With TPSS, we obtain for ZrRuN$_{2}$ in P$\bar{6}$m2 a cell volume per atom of 11.1 Å³/atom.
Calculations on ordered Zr$_{0.5}$Ti$_{0.5}$Si in Pmn2$_{1}$ (ε_[001] = -2%, uniaxial) with PET-MAD-S 1.6 (machine-learned potential) yield a cell volume per atom of 16.1 Å³/atom.
With LDA, we obtain for Sn4Ge3Si5 in Cm (+1% biaxial strain in the (010) plane) a cell volume per atom of 27.0 Å³/atom.
Calculations on ordered Hg$_{0.5}$Zn$_{0.5}$S in P3m1 with Stillinger-Weber (force field) yield a cell volume per atom of 22.3 Å³/atom.
Calculations on In2Ga3N2As3 in Imm2 (+0.5% uniaxial strain along [100]) with r2SCAN+D3(BJ) yield a cell volume per atom of 19.3 Å³/atom.
With PET-OMAD-S (machine-learned potential), we obtain for In$_{2}$AlP$_{3}$ in P$\bar{3}$m1 (ordered P$\bar{3}$m1 structure with 33% unlike-atom pairs) a cell volume per atom of 18.8 Å³/atom.
With PBE, we obtain for ordered PbHgSe$_{0.5}$Te$_{1.5}$ in Cm (ε_[010] = +1.2%, uniaxial) a cell volume per atom of 36.3 Å³/atom.
Calculations on Co2Ag2In3Al3 in Pm with PET-OMat-S (machine-learned potential) yield a cell volume per atom of 18.2 Å³/atom.
With LDA, we obtain for InGaSe2 in I222 a cell volume per atom of 24.2 Å³/atom.
With PBEsol, we obtain for InNbO4 in P-4m2 a cell volume per atom of 11.1 Å³/atom. Experimentally, InNbO4 (P2/c) has a volume of 11.96 Å³/atom (diffraction).
With PBEsol, we obtain for LiCdH$_{2}$ in P4/mmm (10 GPa) a cell volume per atom of 9.9 Å³/atom.
With LDA, we obtain for LiCoGa$_{2}$ in Fm$\bar{3}$m a cell volume per atom of 11.7 Å³/atom.